Li2ZnSnSTe3 (Cm) by r²SCAN (remark: without LO-TO splitting) -> highest phonon wavenumber at q = 0 (without LO–TO splitting) 375 1/cm
ZnVF6 (P312) by GGA-PBEsol (remark: without LO-TO splitting) -> highest phonon wavenumber at q = 0 (without LO–TO splitting) 618 1/cm
beta-Sn (I41/amd), +2% biaxial strain in the (110) plane, other dimensions held by GGA-PBEsol (remark: without LO-TO splitting) -> highest phonon wavenumber at q = 0 (without LO–TO splitting) 122 1/cm; vs lab value: unstrained Sn (beta-Sn, body-centred tetragonal, I41/amd): highest zone-centre phonon 125.1 cm⁻¹ (300 K, Raman scattering)
LiHg2AlSe4 (I-4) by r²SCAN (remark: without LO-TO splitting) -> highest phonon wavenumber at q = 0 (without LO–TO splitting) 364 1/cm
YRh (P63/mmc) by LDA (remark: without LO-TO splitting) -> highest phonon wavenumber at q = 0 (without LO–TO splitting) 197 1/cm
SnGe4C (I-4m2), at 3 GPa by r²SCAN (remark: without LO-TO splitting) -> highest phonon wavenumber at q = 0 (without LO–TO splitting) 511 1/cm
RbNaMgO2 (C2/c) by r²SCAN (remark: without LO-TO splitting) -> highest phonon wavenumber at q = 0 (without LO–TO splitting) 572 1/cm
V6NiPt (Pm-3) by GGA-PBEsol (remark: without LO-TO splitting) -> highest phonon wavenumber at q = 0 (without LO–TO splitting) 313 1/cm
Ti2WNbRu4 (P4/mmm) by MACE-MPA-0 (machine-learned potential) (remark: without LO-TO splitting) -> highest phonon wavenumber at q = 0 (without LO–TO splitting) 257 1/cm
Mg2CuGaTe4 (I-42m) by PET-OMAD-S (machine-learned potential) (remark: without LO-TO splitting) -> highest phonon wavenumber at q = 0 (without LO–TO splitting) 269 1/cm
In3Ga5P2As6 (R3m), +2.4% shear strain between [1-100] and [0001] by GGA-PBEsol (remark: without LO-TO splitting) -> highest phonon wavenumber at q = 0 (without LO–TO splitting) 348 1/cm
ScRhZn4 (F-43m), +2.4% uniaxial strain along [001], other dimensions held by GGA-PBEsol (remark: without LO-TO splitting) -> highest phonon wavenumber at q = 0 (without LO–TO splitting) 335 1/cm
LaAgMgAl4 (P4/mmm), on the lattice of LaAgMgIn4 by HSE06 (remark: without LO-TO splitting) -> highest phonon wavenumber at q = 0 (without LO–TO splitting) 217 1/cm
Cs4ClBr3 (Pm-3m), on the lattice of Fr4ClBr3 by r²SCAN (remark: without LO-TO splitting) -> highest phonon wavenumber at q = 0 (without LO–TO splitting) 69 1/cm
MgAu2Sn (Pm) by GGA-PBEsol (remark: without LO-TO splitting) -> highest phonon wavenumber at q = 0 (without LO–TO splitting) 204 1/cm
Fr2AsCl5 (I4mm) by r²SCAN (remark: without LO-TO splitting) -> highest phonon wavenumber at q = 0 (without LO–TO splitting) 364 1/cm
MgHfNi2 (Fm-3m) by AM05 (remark: without LO-TO splitting) -> highest phonon wavenumber at q = 0 (without LO–TO splitting) 309 1/cm
Li2HfF6 (P-31m) by GGA-PBEsol (remark: without LO-TO splitting) -> highest phonon wavenumber at q = 0 (without LO–TO splitting) 591 1/cm
MgCd2Zn2O5 (R3m), +2% biaxial strain in the (10-10) plane by r²SCAN (remark: without LO-TO splitting) -> highest phonon wavenumber at q = 0 (without LO–TO splitting) 611 1/cm
BaMgS2O8 (R-3) by r²SCAN (remark: without LO-TO splitting) -> highest phonon wavenumber at q = 0 (without LO–TO splitting) 1167 1/cm
Cs2MoOBr5 (I4mm) by CHGNet 0.3.0 (machine-learned potential) (remark: without LO-TO splitting) -> highest phonon wavenumber at q = 0 (without LO–TO splitting) 802 1/cm
SrW2O6 (C2/m), -1.5% biaxial strain in the (001) plane by HISS+SOC (remark: without LO-TO splitting) -> highest phonon wavenumber at q = 0 (without LO–TO splitting) 830 1/cm
Sc3Co2Ga (P4/mmm), -3.6% uniaxial strain along [001], other dimensions held by PET-OMat-S (machine-learned potential) (remark: without LO-TO splitting) -> highest phonon wavenumber at q = 0 (without LO–TO splitting) 310 1/cm
Sc3GeTe2 (Immm) by HSE06 (remark: without LO-TO splitting) -> highest phonon wavenumber at q = 0 (without LO–TO splitting) 252 1/cm
LaAlSi (P-6m2), on the lattice of LaAlGe by MACE-MPA-0 (machine-learned potential) (remark: without LO-TO splitting) -> highest phonon wavenumber at q = 0 (without LO–TO splitting) 380 1/cm; vs lab value: unstrained LaAlSi (body-centered tetragonal, LaPtGe-type, I41md): highest zone-centre phonon 422 cm⁻¹ (single crystal, 300 K, polarized Raman spectroscopy)
NiCuAs (F-43m) by GGA-PBEsol (remark: without LO-TO splitting) -> highest phonon wavenumber at q = 0 (without LO–TO splitting) 266 1/cm
KB3S5 (P1) by r²SCAN (remark: without LO-TO splitting) -> highest phonon wavenumber at q = 0 (without LO–TO splitting) 967 1/cm
SrCa2N2 (P-3m1) by SevenNet-l3i5 (machine-learned potential) (remark: without LO-TO splitting) -> highest phonon wavenumber at q = 0 (without LO–TO splitting) 382 1/cm
LaInF4 (C2/c) by r²SCAN (remark: without LO-TO splitting) -> highest phonon wavenumber at q = 0 (without LO–TO splitting) 480 1/cm
ZnNi2In (Pmm2), on the lattice of ZnPt2In by GGA-PBEsol (remark: without LO-TO splitting) -> highest phonon wavenumber at q = 0 (without LO–TO splitting) 159 1/cm
InGa3Al4N8 (P3m1) by GGA-PBEsol (remark: without LO-TO splitting) -> highest phonon wavenumber at q = 0 (without LO–TO splitting) 817 1/cm
Ca6SiGeO2 (Imm2), at 2 GPa by r²SCAN (remark: without LO-TO splitting) -> highest phonon wavenumber at q = 0 (without LO–TO splitting) 410 1/cm